First-principles data

| crystal | symmetry | theory | volume per atom [Å3/atom] | experiment |
|---|---|---|---|---|
| half-Heusler VCoSn | F-43m | r²SCAN | 15.9 | - |
| SiP | P-3m1 | r2SCAN+rVV10 | 20.7 | SiP (Cmc21): volume = 20.64 Å³/atom (293 K, diffraction) |
| Ag2MgGeS4 | I-42m | r²SCAN | 22.4 | - |
| NiAlSi | Ima2 | r²SCAN | 12.8 | - |
| LiTiPtGa | F-43m | HSE | 14.1 | - |
| Sn5PoTe4 | I4mm | r2SCAN+rVV10 | 32.4 | - |
| Bi6O6TeCl4 | I4/mmm | HSE | 19.7 | - |
| Hf2ZrB4 | Immm | r²SCAN | 11.8 | - |
| LiC6 | R-3m | r²SCAN | 8.4 | - |
| Pa2Ru4ZnSn | P4/mmm | r²SCAN | 17.7 | - |
| Ti3Be7Si2 | C2 | r²SCAN | 10.7 | - |
| alpha-nickel(II) sulfide | P6_3/mmc | r²SCAN | 14.0 | volume = 13.71 Å³/atom (300 K, diffraction) |